First-principles data

When CuNaSe in P4/nmm, #129 is calculated with GGA-PBE, the V/N is 19.4 Å^3/atom. Experimentally, it has a volume of 19.11 Å³/atom (diffraction).
We ran GGA-PBEsol on AlGaInSb₃ in P3m1, #156 and found that its V/N is 30.8 Å^3/atom.